RbKVO3 in Cmcm / r²SCAN / total magnetic moment per atom 0.2 Bohr magnetons per atom
Ruddlesden-Popper ZrSr2O4, +2.4% biaxial strain in the (001) plane / GGA-PBE (remark: doubtful) / average electron effective mass 0.57 m_e
Hf3N2O3 in #63 / r²SCAN / hole effective mass (harmonic mean over directions) 0.947 m_e
BaAl2HfO6 in I-42m / GGA-PBEsol / hole effective mass (harmonic mean over directions) 0.959 m_e
In3SbS4 in #121 / MACE-MPA-0 (machine-learned potential) (remark: doubtful: it relaxed to a cell whose proportions differ from the given one's by over 8%) / cell volume per atom 32 Å^3/atom
ordered AlAs0.25P0.75 in #215 / GW (G0W0@PBE) / calculated minimum vertical band gap 1.924 eV
MgO in #225 / rSCAN / calculated minimum vertical band gap 5.698 eV; vs measured: band gap 7.6 eV
AlGa2PSb2 in #156, on the lattice of Ga2AlAsSb2 / GGA-PBE / average nearest-neighbor distance 2.565 Å / average nearest-neighbor distance at the 4-coordinate P site 2.537 Å
VHf3S8 in #10, +1% uniaxial strain along [010] / PBE+D3(BJ) / longest V bond length in the first coordination shell 2.425 Å / average Poisson strain -0.195 %
AlIn2YO6 in #146 / r²SCAN / hole effective mass (harmonic mean over directions) 2.027 m_e
Al2GaAs3 in #156, +2.4% biaxial strain in the (0001) plane / WC / softest optical mode frequency at q = 0 (negative if unstable) 58.77 cm^-1
ordered SnS0.5Se0.5 in #25, -0.5% uniaxial strain along [010] / GGA-PBEsol / lattice parameter a 4.136 Å / lattice parameter b 5.826 Å / cell parameter along the c axis 4.174 Å / calculated density 5.753 g cm⁻³ / average nearest-neighbor distance 2.852 Å / minimum first-shell distance around S 2.795 Å
Fe2Co in Fmmm / GGA-PBEsol / Fermi velocity averaged over the Fermi surface 3.879 10⁵ m/s / electron spin polarization in an energy window around EF -36.13 % / maximum site-projected spin moment 2.517 Bohr magnetons
Ga6Fe6Y in #71 / LDA / density of electronic states g(E) within roughly 0.4 eV on either side of the Fermi level 0.677 states/eV per atom / electron spin polarization in an energy window around EF -24.17 % / maximum site-projected spin moment 1.642 Bohr magnetons; vs measured: Ga6Fe6Y (alloy, I4/mmm): ordered moment 1.68 μB (for Fe, 15 K, neutron powder diffraction)
MnHfSr2O6 in #123, started as P4/mmm / AM05 (remark: not the ground state) / maximum site-projected spin moment 2.624 Bohr magnetons
LuLaS3 in #12 / r²SCAN (remark: doubtful) / average electron effective mass 0.68 m_e
ordered Si0.5Ge0.5 in #51, -2.4% biaxial strain in the (100) plane / GGA-PBE / strain energy 14.41 meV per atom / mean in-plane stress σ∥ (positive = tensile) -4.443 GPa
tetragonal CoLa2O4 in #139, +1% biaxial strain in the (110) plane / MACE-MPA-0 (machine-learned potential) / strain energy 1.777 meV per atom / mean in-plane stress σ∥ (positive = tensile) 2.046 GPa
InGaAs2 in R-3m / r²SCAN / cell volume per atom 21 Å^3/atom
WReO6, sheet / GGA-PBEsol (remark: doubtful) / density of electronic states g(E) within roughly 0.2 eV on either side of the Fermi level 0.273 states/eV per atom
ordered Ge1.5Si1.5N4 in #44, +1% biaxial strain in the (001) plane / GGA-PBEsol / calculated band gap 2.1 eV
SrAg4PSb in R3m / GGA-PBE / density of electronic states g(E) within roughly 0.2 eV on either side of the Fermi level 0.149 states/eV per atom
Ni2Co3Fe in #156, on the lattice of FeCo3Pd2 / GGA-PBEsol / total magnetic moment per atom 1.5 Bohr magnetons per atom
LiNO3 in R-3c, +1.5% uniaxial strain along [11-20] / GGA-PBEsol / ε(0) 7